DFT results

[PET-MAD-S 1.6 (machine-learned potential)] Sn2Cu3Ag3 [#6], +2% uniaxial strain along [001], other dimensions held: strain energy Es = 2.492 meV per atom, uniaxial stress σ (positive in tension) = 2.348 GPa
[r2SCAN] InCsS2 [#140]: calculated bandgap energy = 2.7 eV
[RPBE] ZrHfBa2O6 [#225]: hole effective mass mh* harmonically averaged over directions = 1.216 m_0
[PBEsol] Ge3Si [P3m1], +3.6% shear strain between [1-100] and [0001]: nearest-neighbor distance averaged over all atoms = 2.418 angstrom, min. Ge–1NN distance = 2.409 angstrom, longest Ge–neighbour distance in the first coordination sphere = 2.471 angstrom
[CHGNet 0.3.0 (machine-learned potential)] yuanjiangite (SnAu) (remark: without LO-TO splitting): highest Γ-point phonon frequency = 87 cm-1
[LDA] SiGe7 [#156], -4.5% uniaxial strain along [0001]: calculated bandgap energy = 0.0 eV
[HSE06] MgSO [R3m], +1.6% biaxial strain in the (0001) plane: calculated bandgap energy = 0.8 eV
[LDA] macedonite (TiPbO3): atomic volume = 12 Å³/atom; vs experiment: volume = 12.62 Å³/atom (298 K, diffraction)
[r2SCAN] FeNi [#166] (remark: doubtful: it includes the strain energy of another functional's geometry): ΔEf = 0.0 eV per atom
[MACE-MPA-0 (machine-learned potential)] alpha-FeSO4 [#63]: atomic volume = 12 Å³/atom; vs experiment: FeSO4 (Pnma): volume = 11.81 Å³/atom (293 K, diffraction)
[GW (G0W0@PBEsol)] KLaTi2O6 [P4/mmm], started as Amm2: calculated bandgap energy = 3.4 eV
[PBEsol] BiGaZn3Ni3 [#38]: ΔEf = 0.0 eV per atom
[PBEsol] NiAuO2 [#194], +3% uniaxial strain along [1-100], other dimensions held: net magnetization = 0.2 μ_B/atom
[LDA] CdCaGeP2 [#186] (remark: doubtful: it includes the strain energy of another functional's geometry): ΔEf = -0.5 eV per atom
[HSE06@PBE] InGaSe2, sheet, on the lattice of InGaS2: calculated bandgap energy = 2.5 eV
[LDA] HfCaO2I2 [#99], at 2 GPa: atomic volume = 20 Å³/atom
[PBE] NbTaN2 [#40], -1.6% biaxial strain in the (100) plane: atomic volume = 11 Å³/atom
[HSE06@PBE] MoW3S7Te, 2D form, -2.4% biaxial strain in its plane (remark: doubtful): valence band maximum below the vacuum level = 5.4 eV
[PBE+U] Rh3EuGe7 [#167]: ΔEf = -0.5 eV per atom
[PBE+D3(BJ)] Bi3Te2Se [P3m1], -0.5% biaxial strain in the (0001) plane: unit cell dimension a = 4.339 angstrom, lattice parameter c = 23.47 angstrom, density = 8.341 g/cm³, nearest-neighbor distance averaged over all atoms = 3.032 angstrom, min. Se–1NN distance = 2.907 angstrom, longest Se–neighbour distance in the first coordination sphere = 2.923 angstrom
[SevenNet-0 (machine-learned potential)] PbSiGe2 [#160] (remark: doubtful: it relaxed to a cell whose proportions differ from the given one's by over 8%; without LO-TO splitting): highest Γ-point phonon frequency = 336 cm-1
[SevenNet-l3i5+D3(BJ) (machine-learned potential)] Al4As3Sb [#8]: K0 = 62 GPa
[SCAN] AgW [#65]: ΔEf = 0.7 eV per atom
[HSE06] karelianite (V2O3), +2.4% uniaxial strain along [0001]: calculated bandgap energy = 0.0 eV; vs experiment: unstrained V2O3 (C2/c): band gap = 0.6 eV (at an unstated temperature)
[MACE-MPA-0 (machine-learned potential)] PbSi7 [#6]: atomic volume = 23 Å³/atom
[PBE] Mg3Cd2Zn3O8 [P3m1]: unit cell dimension a = 3.356 angstrom, lattice parameter c = 21.86 angstrom, density = 4.844 g/cm³, nearest-neighbor distance averaged over all atoms = 2.013 angstrom, min. O–1NN distance = 1.980 angstrom, longest O–neighbour distance in the first coordination sphere = 2.235 angstrom
[SevenNet-l3i5 (machine-learned potential)] Cd5SSe2Te2 [R3m]: Voigt–Reuss–Hill shear modulus = 13.06 GPa, Hill-averaged Young's modulus = 35.30 GPa, C11 = 60.04 GPa, C12 = 30.93 GPa, C13 = 26.59 GPa, C33 = 67.14 GPa
[SevenNet-0 (machine-learned potential)] B2 ZrCu, +1.5% biaxial strain in the (111) plane: atomic volume = 18 Å³/atom
[PBEsol] GeO2 [#20]: calculated bandgap energy = 3.5 eV; vs experiment: GeO2 (rutile, P42/mnm): band gap = 4.68 eV (10 K, optical absorption)
[PBEsol] Sn2SSe [#166] (remark: doubtful: it includes the strain energy of another functional's geometry): ΔEf = -0.4 eV per atom
[r2SCAN] Cr3Ge [#223], -1% biaxial strain in the (001) plane: density of states N(E) averaged over approximately EF ± 0.2 eV = 0.732 states/eV per atom
[PBEsol] Cu2AgNi [#119], -2.4% uniaxial strain along [110]: density of states N(E) averaged over approximately EF ± 0.2 eV = 0.469 states/eV per atom, mean carrier speed at the Fermi energy = 5.863 10⁵ m/s, strain energy Es = 3.885 meV per atom, uniaxial stress σ (positive in tension) = -4.260 GPa